First-principles data

1. Zn4HfZr3O12 (R3): SevenNet-l3i5 (machine-learned potential) cell volume per atom 12 Å³ per atom
2. BiTaO4 (bismuth tantalum oxide) (I4_1/amd): DFT (PBEsol) cell volume per atom 16 Å³ per atom; vs measured: BiTaO4 (Pnna): volume 13.72 Å³/atom (diffraction)
3. NbTaZr2Hf2N6 (C2): SevenNet-0 (machine-learned potential) cell volume per atom 12 Å³ per atom
4. Te (C2): PET-OMat-S+D3(BJ) (machine-learned potential) cell volume per atom 33 Å³ per atom; vs measured: Te (P3221): volume 33.77 Å³/atom (diffraction)
5. NiB (nickel boride) (Pnma): DFT (PBEsol) cell volume per atom 8 Å³ per atom; vs measured: NiB (Cmcm): volume 8.02 Å³/atom (diffraction)
6. Al: TPSS cell volume per atom 16 Å³ per atom; vs measured: volume 16.41 Å³/atom (diffraction)
7. MoRb4Se3S (R3m): PET-OMat-S (machine-learned potential) cell volume per atom 37 Å³ per atom
8. rock salt NiH: BLYP cell volume per atom 7 Å³ per atom
9. Pt6GeSn (P4/mmm): DFT (PBE) cell volume per atom 16 Å³ per atom
10. GaBAl6P8 (P1): DFT (r2SCAN) cell volume per atom 19 Å³ per atom
11. GaB3Sb2P2 (Cmm2): DFT (PBEsol) cell volume per atom 17 Å³ per atom
12. Hf3N2O3 (Cmcm): DFT (PBEsol) cell volume per atom 14 Å³ per atom
13. zinc blende Si0.5Ge0.5 (F-43m): DFT (PBE) cell volume per atom 22 Å³ per atom
14. C54 TiGe2: DFT (r2SCAN) cell volume per atom 16 Å³ per atom; vs measured: volume 15.97 Å³/atom (diffraction)
15. MoSi2 (molybdenum silicide) (Fmmm): DFT (PBE) cell volume per atom 14 Å³ per atom; vs measured: MoSi2 (I4/mmm): volume 13.42 Å³/atom (diffraction)
16. roquesite (InCuS2): DFT (PBE) cell volume per atom 22 Å³ per atom; vs measured: volume 21.22 Å³/atom (diffraction)